Q: What does r2SCAN's bands fitted to HSE06's (with spin-orbit coupling) give for ordered Cd0.5Zn0.5Sb (No. 19) (temperature: 300, bands: hse06, carriers: electrons, doping: 19)?
A: The E_CBM − E_VBM of the bands used (HSE06+SOC) is 0.43 eV.

Q: What does r2SCAN+rVV10 give for K2NaAgAl4S8 (No. 14)?
A: The mean atomic volume is 23 Å³/atom.

Q: What does r2SCAN+D4 give for Zr4N3Cl2 (No. 164)?
A: The net magnetic moment μ is 0.0 μ_B/atom.

Task: estimate the r2SCAN+rVV10 result for a (141)-oriented surface of Al6Sb4Te3 (No. 44) (remark: perhaps lowered by a distortion).
Answer: specific surface energy 0.7 J m⁻²

Q: What does DFT-r2SCAN give for CaZrS3 (No. 62) (carriers: holes, per-atom: 0.1)?
A: The superconducting T_c at 0.1 holes/atom (r2SCAN) is 0.4 K, the superconducting T_c from an anisotropic r2SCAN calculation at a hole concentration of 0.1 per atom is 0.4 K, the EPC constant λ at a p-type doping level of 0.1 holes/atom (r2SCAN) is 0.37 and the ω_log (r2SCAN, 0.1 holes/atom) is 16.1 meV.

Q: What does DFT-r2SCAN give for PtSiS (No. 29) (temperature: 300)?
A: The highest principal lattice thermal conductivity (LTC) at room temperature from an r2SCAN phonon BTE calculation is 41.72 W/(m K), the direction-averaged phonon thermal conductivity of the isotopically pure crystal at room temperature from the Boltzmann transport equation with r2SCAN is 36.48 W/(m K), the Γ_4ph/Γ_total of heat-carrying phonons at room temperature (r2SCAN, BTE) is 3.9 %, the r2SCAN BTE mean free path Λ_50 at 50% thermal conductivity accumulation at room temperature is 207.0 nm, the lattice thermal conductivity along the a axis at room temperature from the Boltzmann transport equation with r2SCAN is 38.10 W/(m K) and the κ_lat,b (300 K, BTE, r2SCAN) is 26.60 W/(m K).

Task: estimate the DFT-r2SCAN result for Sr2Nb5O9 (No. 123).
Answer: calculated density 6.28 g/cm3, energy relative to competing phases 17 meV/atom, crystal binding energy relative to isolated atoms 6.62 eV/atom and Fermi-level density of states 0.15 per eV per atom

Q: What does DFT-PBEsol give for LuHf3Be4Ge3Si (P-6m2)?
A: The resistivity of a square wire of width 8 nm at room temperature is 35.5 μΩ-cm.

Task: estimate the DFT-r2SCAN result for the (010) surface of CaFeO3 (Pnma).
Answer: specific surface energy 1.2 J m⁻²

Task: estimate the r2SCAN+rVV10 result for Hf3Sn5S12 (P-1).
Answer: mean atomic volume 22 Å³/atom

Task: estimate the DFT-r2SCAN result for TiVON (P4/mmm).
Answer: shear modulus G 138 GPa and elastic modulus (E) 348 GPa

Task: estimate the r2SCAN+D4 result for TaOBr2 (No. 12).
Answer: mean atomic volume 23 Å³/atom

Task: estimate the r2SCANh result for KPaO3 (No. 167) (remark: without LO-TO splitting).
Answer: maximum zone-center phonon frequency (no LO-TO splitting) 839 1/cm

Task: estimate the DFT-HSE06 result for CaW6O12 (No. 148).
Answer: calculated E_gap 2.2 eV

Q: What does DFT-r2SCAN give for Rb3KAu3Br (No. 166)?
A: The mean atomic volume is 34 Å³/atom.

Task: estimate the r2SCAN+U result for Pb2FeNbO6 (No. 107).
Answer: shear modulus G 42 GPa and elastic modulus (E) 110 GPa

Task: estimate the DFT-r2SCAN result for a (10-13)-oriented surface of Sc3Ni2AuSnSb2 (No. 156) (no spin) (remark: may be polar).
Answer: specific surface energy 1.4 J m⁻²

Q: What does DFT-r2SCAN give for CaMgMn2O4 (No. 166)?
A: The net magnetic moment μ is 0.0 μ_B/atom.

Task: estimate the phonons alone in r2SCAN, at 300 K result for SrMg5Pd (Cmcm) (spin-orbit: if heavy).
Answer: phonon-limited electrical resistivity at room temperature (r2SCAN, including any spin-orbit correction) 13.86 μΩ-cm and r2SCAN electron mean free path at room temperature, including any spin-orbit correction 13.3 nm

Task: estimate the DFT-r2SCAN result for LaAl2N3 (No. 36).
Answer: shear modulus G 74 GPa and elastic modulus (E) 192 GPa

Task: estimate the r2SCAN+rVV10 with independent particles and HSE06's gap result for gamma-InSe (No. 160).
Answer: polarization anisotropy of the absorption onset 1.20 eV, electronic contribution to the relative permittivity at the independent-particle level 7.59, theoretical maximum solar cell efficiency for a film 500 nm thick 27.6 % and absorption coefficient at 589 nm 2.60 per μm
Experiment gives it an electronic permittivity of 7 (layered, along c, reflectivity).

Q: What does DFT-r2SCAN give for a (111)-oriented surface of zincblende RuC (remark: may be polar)?
A: The specific surface energy is 2.1 J m⁻².

Q: What does r2SCANh give for MgCdZn2Si3As6S (No. 1)?
A: The ΔH_f is -0.4 eV/atom.

Q: What does phonons at Γ and the response to a field (r2SCAN+U) give for RbTlCu2O2 (P-4m2) (temperature: 300, bands: hse06, carriers: holes, doping: 19)?
A: The relative permittivity ε_r (static, AMSET input) is 8.6 and the polar phonon effective energy ħω_eff is 23 meV.